DFT results

compound  space group  case  measured  functional  remark  result
BaFeSeO6  P312  -  -  SevenNet-l3i5 (machine-learned potential)  without LO-TO splitting  top optical phonon 644 cm-1
HfNi2P2  P-3m1, #164  -  -  DFT (PBEsol)  -  resistivity times mean free path, ρλ (along c) 7.392 10⁻¹⁶ Ω m²; Poisson's ratio (Hill average) 0.325; longitudinal speed of sound in a polycrystal 5.660 km/s; transverse speed of sound in a polycrystal 2.880 km/s; elastic Debye temperature 400.1 K
Sn3GeO8  Immm  -  -  PET-OMAD-S+D3(BJ) (machine-learned potential)  -  volume 11.3 Å³/atom
SrO2  P4_2/mnm, #136  -  SrO2 (I4/mmm): volume = 13.76 Å³/atom (diffraction)  BEEF-vdW  -  volume 16.1 Å³/atom
Be4SO7  F-43m  -  -  QSGW  -  theoretical smallest direct gap 4.540 eV
Cu2CdSiS2Se2  C2  -  -  DFT (PBEsol)  -  volume 20.2 Å³/atom
SrLaO4  Cm, #8  -  -  DFT (PBEsol)  -  energy of formation -2.37 eV/atom
La2PtCuGe2  P-6m2  -  -  DFT (PBEsol)  -  energy of formation -0.86 eV/atom
InGaSSe2  R3m, #160  -  -  HSE06+D3  without LO-TO splitting  top optical phonon 412 cm-1
CsLaTe2  R3m  -  -  DFT (PBEsol)  -  long-wavelength refractive index (mean over directions) 2.511
Ru4CoAl5  P4/mmm  -  -  r²SCAN+rVV10  -  volume 12.8 Å³/atom
Ga4NP2As  Pmm2  on the lattice of Ga4NP2Sb  -  DFT (r2SCAN)  -  mean distance to the nearest neighbour 2.300 Å; mean distance from the As site to its 4 nearest neighbours 2.439 Å
ordered Ba0.5Sr0.5Te  P4/mmm, #123  at 1 gigapascals  -  DFT (PBEsol)  -  lowest optical phonon at the zone centre (negative if imaginary) 42.28 cm⁻¹; mean electronic relative permittivity 6.410; mean lattice thermal conductivity at 300 K 6.934 W/(m K); lattice thermal conductivity across the c axis at 300 K 7.261 W/(m K); lattice thermal conductivity along the c axis at 300 K 6.280 W/(m K); mean lattice thermal conductivity at 300 K with a single isotope of each element 7.080 W/(m K)
BaLaTe2  C2/m  -  -  vdW-DF3-opt2  -  density of states within about 0.4 eV of the Fermi level 0.492 states/eV per atom
BeHg3TeS3  R3m  -  -  DFT (PBEsol)  -  volume 24.1 Å³/atom
Mo3WIr2Ni2  Fmm2  -  -  DFT (r2SCAN)  -  density 14.49 g/cm³; mean distance to the nearest neighbour 2.623 Å; lattice constant a 5.421 Å; lattice constant b 7.750 Å; lattice constant c 10.62 Å; mean distance from Mo to its 12 nearest neighbours 2.702 Å